First-principles data

1. ZrTiO4 (010) surface in #7, 14.9 Å thick: PBEsol calculated band gap 3.00 eV [experiment: bulk ZrTiO4 (alloy, Pbcn): band gap 3.65 eV (diffuse reflectance at room temperature)]
2. CdSnPAs (11-20) surface in #160, 4.2 Å thick: PBEsol calculated band gap 1.15 eV
3. In3P2Sb in Imm2: PBEsol+D3(BJ) (remark: doubtful: the gap is so narrow that the bands may be crossed or inverted) calculated band gap 0.10 eV
4. ScCu3In2O6 in C2/m, (010) surface, 14.8 Å film: HSE06 calculated band gap 1.73 eV
5. KRbZrF6 in #164: HSE06@PBE calculated band gap 9.45 eV
6. 2H-TaS2 in #194, free-standing 2D crystal, N = 3 layers: r²SCAN calculated band gap 0.00 eV
7. NaLiTaNbO6 in #146: HSE06@PBE calculated band gap 5.09 eV
8. CaF2 (010) surface in #26, 16.7 Å thick: HSE06@PBE calculated band gap 8.05 eV [experiment: bulk CaF2 (Fm-3m): band gap 12.5 eV]
9. 1T-HfSe2, free-standing 2D crystal, N = 4 layers: LDA calculated band gap 0.23 eV [experiment: bulk HfSe2 (P-3m1): band gap 1.13 eV]
10. HfMgB4 in #71: PBEsol calculated band gap 0.00 eV
11. TiS3, free-standing 2D crystal: PBEsol calculated band gap 0.22 eV
12. InGaSe2 in Cm: r²SCAN+D3(BJ) calculated band gap 0.91 eV
13. HfZrV2S8 in #12: r²SCAN calculated band gap 0.00 eV
14. BeGeAs2 (11-20) surface in #160, 3.9 Å thick: RPBE calculated band gap 0.99 eV
15. Na2SiO3 in #36: GW (G₀W₀@PBE) calculated band gap 6.76 eV
16. Bi3AsAl4O12 in #160: PBE0@PBE calculated band gap 4.89 eV
17. In2AlAs3 in P3m1, (11-20) surface, 6.3 Å film: HSE06@PBE calculated band gap 0.96 eV
18. NbMo2 in #164: r²SCAN+rVV10 calculated band gap 0.00 eV
19. GeSiN2O in P21: PBE0@PBE calculated band gap 5.97 eV
20. BaPbH6 in R-3m, (11-20) surface, 10.9 Å film: PBEsol (remark: doubtful: the gap is so narrow that the bands may be crossed or inverted) calculated band gap 0.09 eV
21. Mg2LaNi (001) surface in #63, 4.1 Å thick: PBEsol calculated band gap 0.00 eV
22. LaPd2Ge2 in I4/mmm, (100) surface, 4.3 Å film: r²SCAN calculated band gap 0.00 eV [experiment: bulk LaPd2Ge2 (I4/mmm): band gap 0 eV (a metal, no gap)]
23. A-type Y2O3 (11-20) surface in #164, 7.3 Å thick: RPBE calculated band gap 3.10 eV [experiment: bulk Y2O3 (cubic, Ia-3): band gap 5.6 eV]
24. TiWCN in #156: HSE06 calculated band gap 0.00 eV